Calculated properties

When CrB4 (Immm) is measured, the volume is 7.45 Å³/atom (diffraction). Within DFT-PBEsol, chromium tetraboride (CrB₄) (space group #71) is found to have a V/N of 7.3 Å³ per atom.

Hf₂GaAs₃ (space group #115) was studied in DFT-r2SCAN, where its density equals 9.749 g/cc, its mean distance to the closest neighbouring atom equals 2.695 Å, its lattice parameter along the a axis equals 3.669 Å, its lattice parameter c equals 8.241 Å and its ⟨dNN⟩ (Ga site, 8-fold coordination) equals 2.747 Å.

Within DFT-PBEsol, TaNbTi (space group Imma) (on the lattice of TaNbMn) is found to have a mean distance to the closest neighbouring atom of 2.637 Å and a ⟨dNN⟩ (Ti site, 12-fold coordination) of 2.764 Å.

Within DFT-HSE06, BaRaZrSnO₆ (space group #216) is found to have a V/N of 14.6 Å³ per atom.

Ta₂FeCoNi₄ (space group #65) was studied in PBEsol+DMFT, where its largest screened d-shell local moment in the paramagnetic phase equals 1.162 Bohr magnetons, its max. instantaneous d moment equals 1.992 Bohr magnetons and its mass enhancement factor equals 2.005.

Cu₂Ga₃ (space group #164) (ε_[0001] = +2.25%, uniaxial) was studied in PET-OMAD-S (machine-learned potential), where its lowest ω_opt(Γ) (< 0 if imaginary) equals 79.21 cm^-1.

Within DFT-PBEsol, Rh₂Au₃ (space group #139) is found to have a lowest ω_opt(Γ) (< 0 if imaginary) of 61.93 cm^-1.

Within optPBE-vdW, MgPtPd₂ (space group #123) is found to have a V/N of 15.7 Å³ per atom.

Nb₂FeMn (space group #225) was studied in PBEsol+SOC, where its magnetic moment equals 0.24 μB per atom.

B₂PAs (space group #26) (+1.2% isotropic strain within the (001) plane) was studied in DFT-PBEsol, where its total energy per atom referenced to zero strain equals 4.678 meV atom⁻¹ and its ⟨σ∥⟩ (tension positive) equals 4.878 GPa.

Within vdW-DF-cx, L11 PdPt (space group R-3m) is found to have a formation energy per atom of -0.04 eV per atom.

Within HSE06+D3(BJ), Ga₆Se₅S (space group #156) is found to have a B0 of 38 GPa.

Within r²SCAN+rVV10+SOC, Pb₃Zn₂Se₅ (space group #160) (fixed Pb₃Zn₂S₅ cell) is found to have a computed smallest direct gap of 0.651 eV.

TaNb₂As₅ (space group #36) was studied in PET-OMat-S (machine-learned potential), where its V/N equals 20.0 Å³ per atom.

Within DFT-r2SCAN, TaNbV₃Al (space group #160) is found to have a DOS within ~0.4 eV of EF of 1.039 states/eV per atom, a highest Γ-point phonon frequency of the simulation cell of 460.2 cm^-1 and a mixing energy relative to Nb₂V₃Al and Ta₂V₃Al in the R3̄m structure of 0.853 meV atom⁻¹.

LaAgZnGa₂ (space group #119) was studied in HSE12+SOC, where its V/N equals 20.6 Å³ per atom.

wolframite-type scandium tantalate (ε_[010] = -3%, uniaxial) was studied in G0W0+BSE, where its electron–hole binding energy of the lowest direct excitonic state equals 0.653 eV and its index of refraction n at a wavelength of 589 nm accounting for electron-hole attraction equals 2.210.

Experiment gives unstrained MgAl2O4 (Fd-3m) a volume of 9.45 Å³/atom (diffraction). Within DFT (LDA), magnesium aluminate spinel (ε_[110] = +2%, uniaxial) is found to have a V/N of 9.4 Å³ per atom.

Within DFT-HSE06, MgCdO2 (space group R-3m) is found to have a computed smallest direct gap of 3.228 eV.

MgHgSi2P4 (space group I-4) was studied in WC (remark: doubtful: it includes the strain energy of another functional's geometry), where its formation energy per atom equals -0.27 eV per atom.

KNaYScS4 (space group P2/m) was studied in r²SCAN+D3(BJ), where its ε(0) equals 15.3.

Within r²SCAN+rVV10, GeC2O4 (space group C2/c) (remark: without LO-TO splitting) is found to have a top zone-centre optical mode of 1693 cm^-1.

Experimentally, BaZnTe2O7 (Ama2) has a = 5.55, b = 15.316, c = 7.31 Å (296 K, diffraction, on the paper's own axes). Within DFT-r2SCAN, BaZnTe2O7 (space group Ama2) is found to have a lattice parameter along the a axis of 5.560 Å, a lattice parameter b of 15.40 Å, a lattice parameter c of 7.322 Å, a density of 6.037 g/cc, a mean distance to the closest neighbouring atom of 1.994 Å and a min. Ba–1NN distance of 2.804 Å.

Within WC, Ba₆SrCa₂Zn₃ (space group #35) (remark: doubtful: it includes the strain energy of another functional's geometry) is found to have a formation energy per atom of -0.05 eV per atom.

Sr₂H₂BrI (space group #99) was studied in PBEsol+D3(BJ), where its C13 equals 29.73 GPa, its C33 equals 44.26 GPa, its C44 equals 29.27 GPa, its isotropic Poisson ratio (VRH) equals 0.244, its longitudinal wave velocity of the polycrystalline aggregate equals 3.849 km/s and its aggregate shear-wave velocity VS equals 2.240 km/s.

NbReMo₂Se₈ (space group #25) (+3% isotropic strain within the (010) plane) was studied in r²SCAN+rVV10, where its V/N equals 21.7 Å³ per atom.

Within TPSS, sulvanite Cu3NbS4 (space group P-43m) is found to have a computed bandgap energy of 1.75 eV.

molybdenum triboride (MoB₃) (space group #166) (+1.6% isotropic strain within the (0001) plane) was studied in SCAN+rVV10, where its V/N equals 9.3 Å³ per atom.

Within MACE-MPA-0 (machine-learned potential), In₃GaBi₄S₄ (space group #1) (remark: doubtful: it includes the strain energy of another functional's geometry) is found to have a formation energy per atom of -0.30 eV per atom.

Within DFT-r2SCAN, BaGe₃Si (space group #107) is found to have a c-axis resistivity–mean free path product of 21.25 10⁻¹⁶ Ω m².

pyrite-type GeN₂ (space group #205) was studied in AM05, where its ε(0) equals 15.4.

Al₅P₄Sb (space group #119) was studied in GFN1-xTB (tight binding), where its C44 equals 17.48 GPa, its isotropic Poisson ratio (VRH) equals 0.353, its Vickers hardness predicted by an empirical model equals 3.508 GPa, its longitudinal wave velocity of the polycrystalline aggregate equals 5.970 km/s, its aggregate shear-wave velocity VS equals 2.847 km/s and its elastic Debye temperature θD equals 340.0 K.